PET-OMat-S (machine-learned potential) predicts that rock-salt PbS has a polycrystalline longitudinal sound velocity of 3.386 km/s, a transverse acoustic velocity v$_T$ in polycrystalline form of 1.896 km/s and a θ$_D$ from elastic constants of 209.3 K. As measured, it has a longitudinal speed of sound of 3450 m/s (300 K, ultrasonic pulse-echo), a transverse speed of sound of 1840 m/s (cubic, 298 K) and a Debye temperature of 227 K (200 K, calorimetric). EAM (force field) gives Al a polycrystalline longitudinal sound velocity of 6.594 km/s, a transverse acoustic velocity v$_T$ in polycrystalline form of 3.303 km/s and a θ$_D$ from elastic constants of 432.3 K. Measurements on it find a longitudinal speed of sound of 6.4 km/s (plate (bulk) velocity), a transverse speed of sound of 3.1 km/s (torsion wave in bar) and a Debye temperature of 428 K (referred to 0 K). PET-OMat-S (machine-learned potential) gives TmNiP (F$\bar{4}$3m, No. 216) a polycrystalline longitudinal sound velocity of 4.883 km/s, a transverse acoustic velocity v$_T$ in polycrystalline form of 2.626 km/s and a θ$_D$ from elastic constants of 339.2 K. MACE-MPA-0 (machine-learned potential) gives MgCNi$_3$ (Pm$\bar{3}$m, No. 221) a polycrystalline longitudinal sound velocity of 6.375 km/s, a transverse acoustic velocity v$_T$ in polycrystalline form of 3.290 km/s and a θ$_D$ from elastic constants of 492.0 K. As measured, it has a Debye temperature of 287 K (cubic antiperovskite, ceramic, calorimetric, specific heat at 8 T). MACE-MPA-0 (machine-learned potential) gives VPt3 (Pm-3m) a polycrystalline longitudinal sound velocity of 4.850 km/s, a transverse acoustic velocity v$_T$ in polycrystalline form of 2.579 km/s and a θ$_D$ from elastic constants of 347.0 K. DFT (PBEsol) predicts that Pb2HfTiO6 (P4mm) has a polycrystalline longitudinal sound velocity of 4.633 km/s, a transverse acoustic velocity v$_T$ in polycrystalline form of 2.345 km/s and a θ$_D$ from elastic constants of 330.5 K. DFT (r2SCAN) gives B2 ScRh (Pm-3m) a polycrystalline longitudinal sound velocity of 5.545 km/s, a transverse acoustic velocity v$_T$ in polycrystalline form of 2.805 km/s and a θ$_D$ from elastic constants of 367.5 K. Experiment gives it a Debye temperature of 409 K (CsCl type, calorimetric, extrapolated to 0 K). EAM (force field) gives Pd a polycrystalline longitudinal sound velocity of 4.659 km/s, a transverse acoustic velocity v$_T$ in polycrystalline form of 2.028 km/s and a θ$_D$ from elastic constants of 278.3 K. In experiments on it, the longitudinal speed of sound is 4540 m/s (fcc, 293 K), the transverse speed of sound is 1900 m/s, or 1.9 km/s (fcc) and the Debye temperature is 274 K (compiled low-temperature limit). DFT (r2SCAN) gives ordered AlP$_{0.75}$As$_{0.25}$ (Amm2, No. 38) a polycrystalline longitudinal sound velocity of 7.518 km/s, a transverse acoustic velocity v$_T$ in polycrystalline form of 4.291 km/s and a θ$_D$ from elastic constants of 513.7 K. DFT (PBE) gives RuGe (Pm$\bar{3}$m, No. 221) a polycrystalline longitudinal sound velocity of 5.458 km/s, a transverse acoustic velocity v$_T$ in polycrystalline form of 2.635 km/s and a θ$_D$ from elastic constants of 366.1 K. PET-OMAD-S (machine-learned potential) predicts that ordered In$_{0.75}$Ga$_{0.25}$P (P$\bar{4}$3m, No. 215) (at the lattice parameters of In$_3$GaAs$_4$) has a polycrystalline longitudinal sound velocity of 4.433 km/s, a transverse acoustic velocity v$_T$ in polycrystalline form of 2.739 km/s and a θ$_D$ from elastic constants of 300.5 K. RPBE gives L12 LiAu$_3$ a polycrystalline longitudinal sound velocity of 2.873 km/s, a transverse acoustic velocity v$_T$ in polycrystalline form of 1.245 km/s and a θ$_D$ from elastic constants of 161.4 K.